{"formula": "Sr3MnHf2O9", "sg": "P-3m1", "xc": "r2SCAN+U", "remark": "has imaginary modes; without LO-TO splitting", "top optical phonon [cm⁻¹]": 866}
{"formula": "BiSc3S6", "sg": "P21/m", "xc": "r2SCAN", "remark": "without LO-TO splitting", "top optical phonon [cm⁻¹]": 355}
{"formula": "tetragonal scheelite BiVO4", "sg": "I41/a", "experimental value": "BiVO4 (monoclinic fergusonite-type (scheelite-derived), C2/c): highest zone-centre phonon = 830 cm⁻¹ (single crystal, 300 K, Raman spectroscopy)", "xc": "r2SCAN", "remark": "without LO-TO splitting", "top optical phonon [cm⁻¹]": 825}
{"formula": "henmilite (Ca2Cu[B(OH)4]2(OH)4)", "xc": "r2SCAN", "remark": "has imaginary modes; without LO-TO splitting", "top optical phonon [cm⁻¹]": 3798}
{"formula": "CoRu3", "sg": "P-6m2", "xc": "r2SCAN", "remark": "without LO-TO splitting", "top optical phonon [cm⁻¹]": 271}
{"formula": "Nb4CoP", "sg": "P4/mcc", "xc": "r2SCAN", "remark": "without LO-TO splitting", "top optical phonon [cm⁻¹]": 349}
{"formula": "SrCu2(BO3)2", "sg": "I-42m", "xc": "r2SCAN", "remark": "without LO-TO splitting", "top optical phonon [cm⁻¹]": 1380}
{"formula": "Sr6Te3Se2S", "sg": "C2/m", "xc": "r2SCAN+rVV10", "remark": "without LO-TO splitting", "top optical phonon [cm⁻¹]": 192}
{"formula": "YTe2", "sg": "P4/nmm", "xc": "r2SCAN+rVV10", "remark": "without LO-TO splitting", "top optical phonon [cm⁻¹]": 172}
{"formula": "Ga2Te3", "sg": "Cc", "xc": "r2SCAN+rVV10", "remark": "without LO-TO splitting", "top optical phonon [cm⁻¹]": 235}
{"formula": "PdSiTe3", "sg": "C2/m", "xc": "r2SCAN+rVV10", "remark": "without LO-TO splitting", "top optical phonon [cm⁻¹]": 388}
{"formula": "CoIn2GeO6", "sg": "R3", "xc": "r2SCAN+U", "remark": "without LO-TO splitting", "top optical phonon [cm⁻¹]": 659}